Simulation summary

Within r2SCAN meta-GGA, Pb₃Sc₅ (#193) is found to have a modulus of rigidity (G) of 49 GPa and an elastic modulus of 120 GPa.
xenotime-type ScAsO₄ was studied in r2SCAN+rVV10, where its density ρ equals 4.45 g/cm3, its energy relative to competing phases equals -109 meV/atom and its E_coh equals 5.61 eV/atom.
AlY₃N (2 1 1) (#221) was studied in r2SCAN meta-GGA, where its surface energy equals 1.49 J/m2.
Within r2SCAN+rVV10, Ga₄LiNa₃Se₆ (#12) is found to have a modulus of rigidity (G) of 22 GPa and an elastic modulus of 55 GPa.
An interstitial sodium atom in PdNiSi₂ (#11) was studied in r2SCAN meta-GGA, where its insertion voltage for a single Na atom equals -2.05 V, its ΔV_rel(Na_i) equals 23.0 Å³ and its Δμ_tot of the cell upon incorporation of a single Na atom equals 0.00 μB.
SrAs2 (P21/m) was studied in r2SCANh, where its magnetization M equals 0.00 Bohr magnetons per atom.
Within QSGW, Ag2GeTe2Se (Cmc21) is found to have a minimum direct band gap (QSGW) of 0.96 eV.
Within HSE06 hybrid DFT, Ga₂Si₂O₇ (#12) is found to have a calculated band gap of 5.69 eV.
Within r2SCAN+rVV10, the (100) surface of ZnIn2GeN4 (Pmn21) (remark: from the mean of two faces 1.2 eV apart) is found to have an ionization potential (semilocal DFT) of 5.78 eV and a semi-local DFT electron affinity (EA) of 4.86 eV.
Ca₂Ba₃Si₂N₆ (#15) was studied in TASK, where its calculated E_g^dir − E_g (TASK) equals 0.13 eV.
Within HSE06 hybrid DFT, In5P3Te3 (Pmm2) is found to have a calculated minimum direct band gap of 0.30 eV and a bandgap calculated with spin–orbit coupling (SOC) of 0.28 eV.
Within HSE06 hybrid DFT, TiO2-II (Pbcn) is found to have a calculated band gap of 4.21 eV. When TiO2 (Pbcn) is measured, the band gap is 3.18 eV (powder, nanostructure, valence-loss EELS and UV-VIS diffuse reflectance).
Within r2SCAN meta-GGA, Al₂Cu₃Sc (#164) is found to have an rms group velocity of electrons at the Fermi energy of 6.52 10⁵ m/s, an ω_p (E ∥ a) of 5.17 eV, a plasma frequency along the b axis of 5.17 eV and a ħω_p,c of 5.80 eV.
Within HSE06 hybrid DFT, Nd2O2S (P-3m1) is found to have a formation energy per atom of -3.24 eV/atom. In the lab, it shows a formation enthalpy of -1734 kJ/mol (powder, average of compiled experimental values).
Cr₅W₄ (#139) was studied in r2SCAN meta-GGA, where its modulus of rigidity (G) equals 130 GPa and its elastic modulus equals 318 GPa.
Within r2SCAN meta-GGA, Fe₂ThGe₂ (#139) (spin-restricted) is found to have an average volume per atom of 16.5 Å³ per atom.
karrooite (Ti₂MgO₅) (#63) was studied in r2SCAN+rVV10, where its formation energy per atom equals -3.32 eV/atom. In the lab, it shows a formation enthalpy of -2509 kJ/mol (298 K, NIST-JANAF thermochemical tables).
Within r2SCAN meta-GGA, a neutral rhodium vacancy defect in Rh₉WTi₂ (#160) (Rh-rich chemical potentials) is found to have an energy of formation of 2.59 eV.
Ga₅Ba₅Sb (#187) was studied in r2SCAN meta-GGA, where its incompressibility equals 33 GPa.
Within HSE06 hybrid DFT, benitoite-type SnBaSi₃O₉ is found to have an average volume per atom of 13.9 Å³ per atom. In the lab, SnBaSi3O9 (P-6c2) shows a volume of 13.77 Å³/atom (diffraction).
YRb₃F₆ (#139) was studied in r2SCAN meta-GGA, where its density ρ equals 3.25 g/cm3, its energy relative to competing phases equals 113 meV/atom and its E_coh equals 4.62 eV/atom.
Within the study of a defect (r2SCAN+rVV10, against HSE06's band edges, with one trapped carrier's self-interaction removed), an interstitial hydrogen atom in TiC₂O₆ (#205) is found to have a mid-gap defect formation energy in the most favourable chemical-potential limit of -0.43 eV.
Within r2SCAN meta-GGA, Ir₂W (#62) is found to have an rms group velocity of electrons at the Fermi energy of 4.32 10⁵ m/s, an ω_p (E ∥ a) of 3.27 eV, a plasma frequency along the b axis of 2.60 eV and a ħω_p,c of 2.64 eV.
Within HSE06 hybrid DFT, CaY2O4 (Fd-3m) is found to have a calculated minimum direct band gap of 5.93 eV, a density ρ of 4.25 g/cm3 and an energy relative to competing phases of 43 meV/atom.